Calculated properties

Within DFT (PBEsol), BaSrTi2O6 (space group Cm) (remark: doubtful) is found to have a hole eff. mass (directional harmonic avg.) of 1.143 m_e.

Mo₂V₂O₁₁ (space group R-3m, rhombohedral) (-1.5% uniaxial strain along [0001], other dimensions held) was studied in r2SCAN+D3(BJ)-ATM, where its conduction-band effective mass equals 0.69 m_e.

Within MACE-MPA-0 (machine-learned potential), NiPdCo₂ (space group P2₁/m, monoclinic) is found to have a lowest optical phonon frequency at Γ (imaginary shown as negative) of 97.67 cm-1.

Hf₂CSi (space group R-3m, rhombohedral) (at 4 GPa) was studied in optB88-vdW, where its V/N equals 15.3 Å3/atom.

Within DFT (PBEsol), rutile SnO2 (space group P42/mnm) is found to have a V/N of 12.7 Å3/atom. In the lab, it shows a volume of 11.92 Å³/atom (diffraction).

Zn₅Mg₃Te₈ (space group Pmm2, orthorhombic) (Pmm2 order with 25% unlike pairs) was studied in HSE06@PBE, where its calculated energy gap equals 2.30 eV.

Ag2Ni3 (space group R-3m) was studied in DFT (PBEsol) (remark: doubtful), where its mean density of states in a window of roughly ±0.2 eV centred on EF equals 1.217 states/eV per atom and its highest spin moment of any atom equals 0.662 Bohr magnetons.

As₄SSe₃I₄ (space group Pm, monoclinic) was studied in DFT-LDA, where its calculated Eg^dir equals 1.094 eV.

Al₂PAs (space group Cm, monoclinic) was studied in PET-OMat-S (machine-learned potential), where its G_Hill equals 42.76 GPa and its Young's modulus E in the Hill approximation equals 107.5 GPa.

Within DFT (PBE), Cd₁₃Fe (space group C2/m, monoclinic) is found to have a total magnetic moment per atom of 0.12 μB per atom.

Within PBE+U, GaMnS₂I (space group P2/m, monoclinic) is found to have a total magnetic moment per atom of 0.00 μB per atom.

Within DFT (PBEsol), YCu2InO4 (space group C2/m) (on the lattice of ScCu2InO4) is found to have a calculated energy gap of 1.39 eV.

Within PET-OMAD-S (machine-learned potential), TaZr₂TiSi₄ (space group Pmm2, orthorhombic) is found to have a V/N of 16.2 Å3/atom.

HfTiV2O8 (space group C222) was studied in DFT (PBEsol), where its formation energy per atom equals -2.81 eV per atom.

Within SevenNet-l3i5 (machine-learned potential), ScGaO3 (space group R32) is found to have an elastic modulus C44 of 66.66 GPa, a Poisson's ratio (Hill) of 0.320, a longitudinal sound velocity vl (polycrystalline) of 7.566 km s⁻¹, a polycrystalline transverse sound velocity of 3.897 km s⁻¹ and a Debye temperature derived from elastic moduli of 583.9 K.

Within DFT-LDA, Zr₂CN (space group Pnnm, orthorhombic) is found to have a mean density of states in a window of roughly ±0.4 eV centred on EF of 0.344 states/eV per atom.